When PbBeS2 (space group P-6m2, #187) is calculated with rVV10, the mean atomic volume is 25.3 Å^3/atom.

When Mo3ReS6Se2 (space group P3m1) (+4.5% biaxial strain in the (0001) plane) is calculated with rev-vdW-DF2, the E_strained − E_unstrained is 42.70 meV/atom and the ⟨σ∥⟩ (tension positive) is 7.573 GPa.

When a sheet of HfSnS2Se2 is calculated with vdW-DF-C09, the electronic DOS in a window of about ±0.2 eV centered on the Fermi energy is 0.171 states/eV per atom.

When LiBi6Se8 (space group R-3, #148) is calculated with PET-OMAD-S (machine-learned potential), the c44 is 9.79 GPa, the Poisson's ratio (Hill) is 0.342, the isotropic aggregate VP is 2.634 km/s, the speed of sound (shear waves, polycrystal) is 1.291 km/s and the θD^el is 144.0 K.

We ran r2SCAN meta-GGA on MgCoZn8O10 (space group P3m1, #156) and found that its maximum atom-resolved spin moment is 2.640 Bohr magnetons.

When TaGe3 (space group Pm-3n, #223) is calculated with PET-OMat-S (machine-learned potential), the formation energy per atom is 0.16 eV/atom.

We ran DFT (PBEsol) on B2 AuCd (space group Pm-3m) and found that its mean atomic volume is 18.3 Å^3/atom. In experiments on it, the volume is 18.30 Å³/atom (diffraction).

When CdZn3O4 (space group P3m1) is calculated with PET-OMAD-S (machine-learned potential), the mean atomic volume is 12.8 Å^3/atom.

We ran r2SCAN meta-GGA on PbAl2SnO6 (space group R32) and found that its formation energy per atom is -2.23 eV/atom.

When TiNi (space group P-6m2, #187) (at the lattice parameters of TiCu) is calculated with DFT (PBEsol), the net magnetic moment μ is 0.00 Bohr magnetons per atom.

When Pr2O3 (space group P-3m1, #164) (uniaxially strained by +0.5% along [0001]) is calculated with DFT (PBEsol), the a is 3.776 Å, the unit-cell edge length c is 5.887 Å, the crystal density is 7.535 g/cc, the mean distance to the closest neighbouring atom is 2.342 Å, the smallest first-neighbour distance of oxygen is 2.276 Å and the maximum first-shell O–neighbour separation r_max is 2.607 Å. Experiment gives unstrained Pr2O3 (trigonal, P-3m1) a = 3.859, c = 6.008 Å and a density of 6.88 g/cm³.

When InGa3S4 (space group P3m1) is calculated with PBE+D3(BJ), the directionally averaged hole effective mass (harmonic mean) is 0.378 m0.

We ran WC on orthorhombic Ba2In2O5 (uniaxially strained by +1% along [100]) (remark: doubtful) and found that its directionally averaged hole effective mass (harmonic mean) is 0.734 m0.

When a sheet of CaZnCl4 is calculated with revPBE+D3, the E_vac − E_CBM is 3.66 eV.

We ran PET-OMat-S (machine-learned potential) on TaReS2Se2 (space group P3m1, #156) (remark: doubtful: it includes the strain energy of another functional's geometry) and found that its formation energy per atom is -0.54 eV/atom.

We ran DFT (PBEsol) on NbFeB (space group P-62m, #189) and found that its mean atomic volume is 10.7 Å^3/atom. In the lab, it shows a volume of 11.22 Å³/atom (diffraction).